DFT results

- rhombohedral InGa3O6 (space group #146): SevenNet-l3i5+D3(BJ) (machine-learned potential) energy of mixing from In2O3 and Ga2O3 in the R-3c structure 21.59 meV/atom
- (11-20) trigonal TiNbC surface (space group #156), 6.1 Å film: PBEsol work function 3.35 eV
- orthorhombic Ti2N2ClBr (space group #25), substitutional S on the Br site, 1 in 4: r2SCAN (remark: doubtful: it includes the strain energy of another functional's geometry) substitution energy 2.32 eV
- alpha-germanium selenide (space group #62), 2D sheet, 2 layers: WC theoretical smallest direct gap 0.953 eV; vs measured: GeSe (Pnma): smallest direct gap 1.52 eV (nanostructure, 4 layers, diffuse reflectance)
- (010) orthorhombic TiNbO4 surface (space group #65), 3.4 Å film: WC density of states within about 0.2 eV of the Fermi level 0.581 states/eV per atom
- tetragonal La2Rh2Cd (space group #127): MACE-MPA-0 (machine-learned potential) volume 23.6 Å³/atom
- trigonal Sn2S2SeTe (space group #156), neutral Sn-on-Te antisite, under -0.75% of biaxial strain in the (0001) plane (on the ordered crystal's own axes), 24-atom cell: r2SCAN+rVV10 density of states within about 0.4 eV of the Fermi level 0.298 states/eV per atom
- (001) monoclinic PdAuSn6Bi2 surface (space group #3), 17.6 Å film: PBEsol (remark: doubtful) density of states within about 0.2 eV of the Fermi level 0.445 states/eV per atom
- zinc-blende InP (space group F-43m), Ga substituting for In, 1 in 16: LDA (remark: doubtful) substitution energy -0.27 eV
- wurtzite AlN (space group P63mc), (11-20) surface, 9.3 Å film: PBE+D3 ionization energy 5.84 eV; vs measured: AlN (P63mc): ionisation energy 9.5 eV (air-exposed epitaxial film, unchanged after sputter and anneal, synchrotron ARUPS)
- orthorhombic HfTi3Si8 (space group #21), substitutional Zr on the Ti site (site 2 of 2), 1 in 6: PBE (remark: doubtful: it includes the strain energy of another functional's geometry) substitution energy 0.04 eV
- rhombohedral LiAgTa2O6 (space group #146): HSE06+D3(BJ) theoretical widest gap near the Fermi level 3.770 eV, theoretical gap between filled and empty levels 3.770 eV
- (10-10) trigonal TiMoN2 surface (space group #164), 4.9 Å film: AM05 density of states within about 0.2 eV of the Fermi level 0.566 states/eV per atom
- tetragonal CsLiBr2 (space group #129), neutral Br vacancy defect (6-fold site), 32-atom cell, from the pure elements: r2SCAN (remark: doubtful: it includes the strain energy of another functional's geometry) formation energy 4.54 eV
- (001) rock-salt hafnium nitride surface (space group #225), 6.7 Å film: PBEsol mean distance to the nearest neighbour 2.195 Å, distance between the film's outermost nuclei 4.699 Å, shortest distance between two atoms 2.129 Å
- cubic Pb4Te3Se (space group #221): rev-vdW-DF2 (remark: doubtful: it includes the strain energy of another functional's geometry) energy of mixing from PbSe and PbTe in the Fm-3m structure 24.44 meV/atom
- Mo2S3Se (space group Pm), sheet, 2 layers: PBE+D3(BJ) mean distance to the nearest neighbour 2.420 Å, height between the outermost atoms 9.685 Å, mean spacing of the layers 6.167 Å
- (010) monoclinic In3Al2P4Sb surface (space group #8), 4.1 Å film: HSE06@PBE theoretical band gap 2.29 eV
- AlSb (space group F-43m), (110) surface, 15.4 Å film: HSE06 electron affinity 4.03 eV; vs measured: electron affinity 3.65 eV (single crystal, (110) face, photoelectric threshold minus gap)
- PdPtAs4 (space group P-1): PBEsol volume 19.5 Å³/atom
- (010) monoclinic TaNbAsP surface (space group #7), 9.6 Å film: PET-MAD-S 1.6 (machine-learned potential) surface energy 1.94 J/m2
- IrCu (space group R-3m), (11-20) surface, 6.7 Å film: vdW-DF-cx surface energy 3.10 J/m2
- tetragonal CoNiSi4 (space group #123), substitutional In on the Si site, under -1% of biaxial strain in the (001) plane, 1 in 16: optB88-vdW (remark: doubtful: it includes the strain energy of another functional's geometry) substitution energy 1.86 eV
- zinc-blende SiGe, substitutional B on the Si site, 1 in 16: PBE lattice constant a 5.546 Å, mean distance from the doped site to its 4 nearest neighbours 2.143 Å, change in volume per atom -2.715 %
- triclinic In2AsO5 (space group #2): MACE-MPA-0 (machine-learned potential) volume 13.9 Å³/atom
- (001) orthorhombic Cu2MnSn surface (space group #63), 8.6 Å film: WC density of states within about 0.2 eV of the Fermi level 0.501 states/eV per atom, largest spin moment on one atom 3.710 μB
- TaMoS4, neutral Ta-on-Mo antisite in a sheet, 36-atom cell: optB88-vdW work function 6.13 eV
- monoclinic Bi3SbTe6 (space group #8), 2D sheet, 1 layer: SevenNet-0+D3(BJ) (machine-learned potential) formation energy -0.14 eV/atom
- Pb5SnO6 (space group Pm): PBE0@PBE theoretical band gap 2.29 eV
- (001) rutile hafnia surface, 6.4 Å film: PBEsol ionization energy 6.49 eV
- LaY3O6 (space group P3m1), (11-20) surface, 7.4 Å film: r2SCAN+rVV10 surface energy 1.53 J/m2
- 2H-SnS2 (space group P-3m1), sheet, 1 layer: PBE+D3(BJ) electron affinity 5.17 eV; vs measured: SnS2 (P-3m1): electron affinity 4.16 eV (single crystal, 300 K, slight surface contamination, possible band bending, XPS and IPES)